DFT results

Within LDA, a neutral Cd monovacancy in CdHg3Se3Te in R3m (32-atom cell, from the pure elements) (remark: doubtful: it includes the strain energy of another functional's geometry) is found to have a formation energy E_f of 2.50 eV.

cadmium cyanamide (CdCN2) in R-3m was studied in HSE12, where its computed largest energy gap near the Fermi level equals 4.117 eV and its computed occupied-unoccupied gap equals 4.117 eV.

Within HLE17, V substituting for Cr in Ti2CrIr in Fm-3m (12.5% V) (remark: doubtful) is found to have an electronic DOS in a window of about ±0.4 eV centered on the Fermi energy of 0.839 states/eV per atom, a spin polarization P close to the Fermi level of -48.99 %, a total magnetization of the cell of 9.409 μ_B and a largest on-site spin moment of 3.398 μ_B.

As6Mg4NbSb in Cm was studied in r2SCAN, where its median of the optical transition energies equals 3.049 eV.

Within r2SCAN, Co2Cu3NiRu in Amm2 (remark: doubtful) is found to have a ΔH_f of 0.13 eV atom⁻¹.

Mg3Bi2 in R-3c was studied in MS-PBEl (remark: doubtful: it includes the strain energy of another functional's geometry), where its ΔH_f equals -0.18 eV atom⁻¹. As measured, Mg3Bi2 (P-3m1) has a formation enthalpy of -150 kJ/mol (298 K, thermochemical tables).

A (101)-oriented surface of ordered CoGa0.8Al0.2 in P4/mmm (8.3 Å film) was studied in HSE06, where its electronic DOS in a window of about ±0.2 eV centered on the Fermi energy equals 0.300 states/eV per atom, its spin polarization P close to the Fermi level equals -5.24 % and its largest on-site spin moment equals 1.766 μ_B.

MgLaCuP2 in P3m1 was studied in r2SCAN, where its m_h* (harmonic average over directions) equals 0.418 m₀.

A (110)-oriented surface of CoMn2Sn in F-43m (8.4 Å film) was studied in r2SCAN, where its magnetic moment per atom equals 2.18 μ_B/atom.

A film, in (001) orientation, of Au3Pd4 (about 10 Å thick ({110} on the underlying cubic axes), with Ni for the outermost Pd) was studied in HSE06, where its workfunction equals 4.02 eV.

A substitutional Sn impurity at the Zr site in Hf3OZr in R-3m (1 in 7) was studied in r2SCAN+SOC (remark: doubtful: it includes the strain energy of another functional's geometry), where its substitutional energy equals 0.05 eV.

Within r2SCAN, P substituting for S (next to 3 In and 1 Mg) in MgMnIn4S8 in R3m (1 in 16) (remark: not the ground state) is found to have a lattice parameter a of 7.638 angstrom, a c lattice constant of 18.59 angstrom, an average bond length at the dopant site (4 nearest neighbors) of 2.519 angstrom and a relative change in volume per atom of -0.034 %.

A substitutional Pd impurity at the Bi site in rhombohedral Ba2BiO6Ta (1 in 4) was studied in LDA (remark: doubtful), where its computed largest energy gap near the Fermi level equals 1.691 eV. When Ba2BiO6Ta (R-3) is measured, the band gap is 3.2 eV (film, 40 nm, optical absorption).

Within HSE06, a substitutional Bi impurity at the As site (site 2 of 3) in AlAs3Ga4P2 in Imm2 (1 in 15) (remark: doubtful: it includes the strain energy of another functional's geometry) is found to have a substitutional energy of 1.58 eV.

Within PBEsol, AuPd2Sn4 in R-3m is found to have an electronic DOS in a window of about ±0.4 eV centered on the Fermi energy of 0.352 states/eV per atom.

A (110)-oriented surface of FO4Rb3 in I4/mmm (11.4 Å film) was studied in r2SCAN, where its electronic DOS in a window of about ±0.2 eV centered on the Fermi energy equals 1.474 states/eV per atom.

A substitutional Se impurity at the I site in ordered CsBr0.6I0.4 in C2/m (1 in 6) was studied in PBEsol, where its total magnetization of the cell equals 1 μ_B and its largest on-site spin moment equals 0.860 μ_B.

A (11-20)-oriented surface of vanadium sesquioxide (V2O3) in R-3 (4.8 Å film) was studied in PBEsol (remark: doubtful), where its spin polarization P close to the Fermi level equals 74.74 %.

Within PBEsol, a (10-11)-oriented surface of Co3Fe2 in R-3m (8.5 Å film) (remark: not the ground state) is found to have a mean nearest-neighbour (NN) spacing of 2.397 angstrom, a distance between the top and bottom atomic planes of the slab of 7.884 angstrom and a separation of the closest pair of atoms of 2.354 angstrom.

LaRhSi3 in I4mm was studied in r2SCAN, where its electronic DOS in a window of about ±0.4 eV centered on the Fermi energy equals 0.318 states/eV per atom.

Within PBEsol+D3(BJ), 1T-SnSe2 in P-3m1 is found to have a computed largest energy gap near the Fermi level of 0.561 eV and a computed occupied-unoccupied gap of 0.561 eV. Experiment gives SnSe2 (P-3m1) a band gap of 1.02 eV.

TiNb2Ga4 in I4/mmm was studied in r2SCAN, where its electronic DOS in a window of about ±0.2 eV centered on the Fermi energy equals 0.281 states/eV per atom.

Co2Ni2Pt in C2/m was studied in PBEsol, where its polycrystalline longitudinal elastic wave velocity v_l equals 5.536 km/s, its v_t (polycrystal) equals 2.921 km/s and its θ_D from elastic constants equals 431.4 K.

Within HSE06, FePt2Ni8 in C2/m is found to have a magnetic moment per atom of 0.93 μ_B/atom.